First-principles data

monoclinic Hf₄PdPtNi₂Si₄ in Pm | r²SCAN-L | V/N: 17.3 Å³ per atom
tetragonal tantalum nickel aluminum germanide Ta₂Ni₄AlGe₅ in I4/mmm | r2SCAN | V/N: 13.7 Å³ per atom
monoclinic AlB₂AsPSb in Cm | PET-OMAD-S (machine-learned potential) | V/N: 17.3 Å³ per atom
SrNiGa3 in I4mm | PBEsol | V/N: 18.7 Å³ per atom
monoclinic silicon monoselenide in C2/m | LDA (remark: doubtful: it relaxed to a cell whose proportions differ from the given one's by over 8%) | V/N: 24.5 Å³ per atom
rhombohedral lanthanum nickel silicide LaNiSi₂ in R-3m | PET-OMat-S (machine-learned potential) | V/N: 18.3 Å³ per atom
monoclinic AgSnGeSe₄ in C2 | HSE06 | V/N: 30.3 Å³ per atom
monoclinic InAlGa₂As₂P₂ in Pm | OFR2 | V/N: 22.5 Å³ per atom
Rh3Co3Al2 in Pm | PET-OMat-S (machine-learned potential) | V/N: 12.8 Å³ per atom
triclinic Zn₂Cd₃HgS₄Se₂ in P1 | PET-OMat-S (machine-learned potential) | V/N: 25.3 Å³ per atom
trigonal silver oxide Ag₃O in P-31m | BEEF-vdW | V/N: 16.4 Å³ per atom [experiment: volume = 15.16 Å³/atom (diffraction)]
monoclinic KGeF₃ in P2₁/m | SevenNet-l3i5+D3(BJ) (machine-learned potential) | V/N: 18.2 Å³ per atom
MgCo2P2 in Fmmm | MACE-MPA-0 (machine-learned potential) | V/N: 12.7 Å³ per atom
perovskite bismuth indate in Pna2₁ | PET-OMat-S (machine-learned potential) | V/N: 14.6 Å³ per atom [experiment: volume = 13.99 Å³/atom (diffraction)]
monoclinic intermetallic Sr₂In₂Al in C2/m | r²SCAN+rVV10 | V/N: 30.4 Å³ per atom
rhombohedral intermetallic CoPt₂Ni in R-3m | r2SCAN | V/N: 13.4 Å³ per atom
orthorhombic intermetallic TaNbPt₄ in Cmmm | PBEsol | V/N: 15.9 Å³ per atom
Ge2HfTiO6 in R3m | PBEsol | V/N: 13.0 Å³ per atom
trigonal vanadium cobalt nickel silicide VCo₂NiSi₅ in P3m1 | SevenNet-0 (machine-learned potential) | V/N: 13.1 Å³ per atom
Ta3Ir2PdGaAl2 in Amm2 | PBEsol | V/N: 15.4 Å³ per atom
monoclinic cesium barium cadmium sulfide Cs₂BaCd₂S₄ in C2/m | PET-OMat-S (machine-learned potential) | V/N: 33.5 Å³ per atom
Ba3SiO5 in P-43m | r²SCAN+D3(BJ) | V/N: 18.2 Å³ per atom [experiment: Ba3SiO5 (I4/mcm): volume = 16.62 Å³/atom (diffraction)]
tetragonal intermetallic TaW₅Mo₄ in P4/mmm | PBEsol | V/N: 15.7 Å³ per atom
monoclinic InGa₅TeSeS₄ in Cm | r²SCAN+D3(BJ) | V/N: 24.5 Å³ per atom